DFT results

| crystal | space group | experimental value | theory | remark | result |
|---|---|---|---|---|---|
| Ni₁₁Fe₄S₁₆ | P3m1, trigonal | - | r2SCAN meta-GGA | - | largest local moment 3.49 Bohr magnetons; volume magnetization μ0M 0.30 T; Fermi-level spin polarization magnitude 73 %; min(E_non-FM) − EFM 21 meV per magnetic atom |
| ε-FeO(OH) | - | FeO(OH) (Pnma): ordered moment 3.64 μB (for Fe, at 65 K, by neutron diffraction, on a powder) | r²SCAN+rVV10 | - | largest local moment 3.76 Bohr magnetons; min(E_non-FM) − EFM -293 meV per magnetic atom |
| CoIBr | I212121 | - | r²SCAN+U+rVV10 | - | largest local moment 2.56 Bohr magnetons; volume magnetization μ0M 0.00 T; min(E_non-FM) − EFM -28 meV per magnetic atom |
| Ti2VRh3As3 | I-4m2 | - | DFT (PBE) | - | largest local moment 1.07 Bohr magnetons; volume magnetization μ0M 0.08 T; Fermi-level spin polarization magnitude 100 %; min(E_non-FM) − EFM 1 meV per magnetic atom |
| LaAuSi | P-6m2 | - | r2SCAN meta-GGA | the magnetic order is undecided | largest local moment 0.05 Bohr magnetons; volume magnetization μ0M 0.03 T; Fermi-level spin polarization magnitude 20 % |
| Cu(OH)F | P21 | - | r²SCAN+rVV10 | - | largest local moment 0.67 Bohr magnetons; volume magnetization μ0M 0.00 T; min(E_non-FM) − EFM -37.5 meV per magnetic atom |
| GdIr₂GeSi | I4mm, tetragonal | - | r2SCAN meta-GGA | - | largest local moment 7.11 Bohr magnetons; volume magnetization μ0M 0.00 T; Fermi-level spin polarization magnitude 0.0 %; min(E_non-FM) − EFM -25 meV per magnetic atom |
| TiMn3P2 | P21/m | - | r2SCAN meta-GGA | the magnetic order is undecided | largest local moment 3.39 Bohr magnetons; volume magnetization μ0M 0.00 T; Fermi-level spin polarization magnitude 0.0 %; min(E_non-FM) − EFM -5 meV per magnetic atom |
| CoPO₄ | Cmcm, orthorhombic | CoPO4 (Pnma): ordered moment 3.1 μB (for Co, neutron powder diffraction) | r²SCAN+U | - | largest local moment 2.99 Bohr magnetons; volume magnetization μ0M 0.00 T; min(E_non-FM) − EFM -31 meV per magnetic atom |
| Ba₂CrNpO₆ | P4/mmm, tetragonal | - | r2SCAN meta-GGA | - | largest local moment 2.44 Bohr magnetons; volume magnetization μ0M 0.00 T; min(E_non-FM) − EFM -34 meV per magnetic atom |
| LiYbO₂ | I4₁/amd, tetragonal | ordered moment 1.26 μB (for Yb, at 0.27 K, by neutron diffraction, on a polycrystal) | r2SCAN meta-GGA | the magnetic order is undecided | largest local moment 0.94 Bohr magnetons; volume magnetization μ0M 0.24 T; min(E_non-FM) − EFM 1 meV per magnetic atom |
| CoNi₈In₇ | Cm, monoclinic | - | r2SCAN meta-GGA | the magnetic order is undecided | largest local moment 1.72 Bohr magnetons; volume magnetization μ0M 0.09 T; Fermi-level spin polarization magnitude 11 % |
| cubic perovskite BaCrO₃ | - | - | r2SCAN meta-GGA | - | largest local moment 1.68 Bohr magnetons; volume magnetization μ0M 0.00 T; Fermi-level spin polarization magnitude 0.0 %; min(E_non-FM) − EFM -31 meV per magnetic atom |
| KPdCrF₆ | F4̄3m, cubic | - | r²SCAN+U | - | largest local moment 2.47 Bohr magnetons; volume magnetization μ0M 0.43 T; min(E_non-FM) − EFM 23 meV per magnetic atom |
| Ta3WSe4S4 | R3m | - | r²SCAN+rVV10 | - | largest local moment 0.15 Bohr magnetons; volume magnetization μ0M 0.03 T; Fermi-level spin polarization magnitude 9 %; min(E_non-FM) − EFM 3 meV per magnetic atom |
| MnNi₆GeTe | Cmcm, orthorhombic | - | r²SCAN+rVV10 | the magnetic order is undecided | largest local moment 3.60 Bohr magnetons; volume magnetization μ0M 0.00 T; Fermi-level spin polarization magnitude 0.0 %; min(E_non-FM) − EFM -0.4 meV per magnetic atom |
| FeCO₃ | C2/c, monoclinic | FeCO3 (calcite type, R-3c): ordered moment 5 μB (for Fe, neutron diffraction) | r²SCAN+U+rVV10 | - | largest local moment 3.49 Bohr magnetons; volume magnetization μ0M 0.00 T; min(E_non-FM) − EFM -7 meV per magnetic atom |
| cubic perovskite SrFeO3 | Pm-3m | ordered moment 2.7 μB (perovskite, for Fe, 77 K, helical spin structure), saturation moment per atom 0.7 μB (in a saturating field, 4 K, pulsed-field magnetization along [111]) | DFT (PBE) | - | largest local moment 2.69 Bohr magnetons; volume magnetization μ0M 0.72 T; Fermi-level spin polarization magnitude 27 %; min(E_non-FM) − EFM 78 meV per magnetic atom |
| Ca₃RhO₆ | P2₁/c, monoclinic | - | r2SCAN meta-GGA | - | largest local moment 1.27 Bohr magnetons; volume magnetization μ0M 0.00 T; min(E_non-FM) − EFM -20 meV per magnetic atom |
| cryolite-type Na₃TiF₆ | - | - | r2SCAN meta-GGA | the magnetic order is undecided | largest local moment 0.71 Bohr magnetons; volume magnetization μ0M 0.09 T; min(E_non-FM) − EFM 0.0 meV per magnetic atom |
| Ti7Ta2C6 | R-3 | - | r2SCAN meta-GGA | the magnetic order is undecided | largest local moment 0.14 Bohr magnetons; volume magnetization μ0M 0.10 T; Fermi-level spin polarization magnitude 38 %; min(E_non-FM) − EFM 1 meV per magnetic atom |
| beta-MnO2 | P42/mnm | ordered moment 2.34 μB (rutile, for Mn, neutron scattering) | r²SCAN+U | - | largest local moment 2.52 Bohr magnetons; volume magnetization μ0M 0.00 T; min(E_non-FM) − EFM -31.1 meV per magnetic atom |
| KAgF₃ | P2₁/c, monoclinic | KAgF3 (Pnma): ordered moment 0.47 μB (for Ag, give or take 0.15, at 2 K, by neutron diffraction, on a powder) | r2SCAN meta-GGA | the magnetic order is undecided | largest local moment 0.40 Bohr magnetons; volume magnetization μ0M 0.00 T; Fermi-level spin polarization magnitude 0.0 %; min(E_non-FM) − EFM -3 meV per magnetic atom |
| La₃Fe₂Ta₂O₁₂ | P1, triclinic | - | DFT (PBE) | - | largest local moment 3.56 Bohr magnetons; volume magnetization μ0M 0.00 T; Fermi-level spin polarization magnitude 0.0 %; min(E_non-FM) − EFM -9 meV per magnetic atom |